PBE gives ordered Ga0.75Al0.25N in P3m1, No. 156 (remark: without LO-TO splitting) a highest phonon wavenumber at q = 0 (without LO–TO splitting) of 740 cm⁻¹. PET-OMAD-S (machine-learned potential) gives Ba2GaTaO6 in P4/mmm, No. 123 (remark: without LO-TO splitting) a highest phonon wavenumber at q = 0 (without LO–TO splitting) of 691 cm⁻¹. PBEsol gives wurtzite InN (+0.75% equibiaxial strain in (10-10)) (remark: without LO-TO splitting) a highest phonon wavenumber at q = 0 (without LO–TO splitting) of 554 cm⁻¹. Measurements on InN (F-43m) find a highest zone-centre phonon of 457 cm⁻¹ (film, Raman scattering). r²SCAN predicts that Sr3Si2As4 in C2/c, No. 15 (remark: without LO-TO splitting) has a highest phonon wavenumber at q = 0 (without LO–TO splitting) of 471 cm⁻¹. PBEsol predicts that ordered Ga0.25Al0.75N in P-43m, No. 215 (sheared by +5.4% between the [001] and [110] axes) (remark: without LO-TO splitting) has a highest phonon wavenumber at q = 0 (without LO–TO splitting) of 716 cm⁻¹. SevenNet-0 (machine-learned potential) predicts that YAgTi2O6 in Pmn2_1, No. 31 (remark: without LO-TO splitting) has a highest phonon wavenumber at q = 0 (without LO–TO splitting) of 738 cm⁻¹. SevenNet-0+D3(BJ) (machine-learned potential) predicts that LuAlO3 in R3c, No. 161 (remark: without LO-TO splitting) has a highest phonon wavenumber at q = 0 (without LO–TO splitting) of 751 cm⁻¹. PBE predicts that Zn2SeTe in P3m1 (+1% uniaxial strain along [0001]) (remark: without LO-TO splitting) has a highest phonon wavenumber at q = 0 (without LO–TO splitting) of 193 cm⁻¹. PBE predicts that K5NaTe3 in P-62m, No. 189 (remark: without LO-TO splitting) has a highest phonon wavenumber at q = 0 (without LO–TO splitting) of 214 cm⁻¹. PBEsol predicts that AlInO3 in R3c (remark: without LO-TO splitting) has a highest phonon wavenumber at q = 0 (without LO–TO splitting) of 676 cm⁻¹. MACE-MPA-0+D3(BJ) (machine-learned potential) predicts that Bi3SbS6 in R-3m, No. 166 (remark: without LO-TO splitting) has a highest phonon wavenumber at q = 0 (without LO–TO splitting) of 275 cm⁻¹. SevenNet-l3i5 (machine-learned potential) predicts that Ag2TaNbO6 in C2 (remark: without LO-TO splitting) has a highest phonon wavenumber at q = 0 (without LO–TO splitting) of 730 cm⁻¹.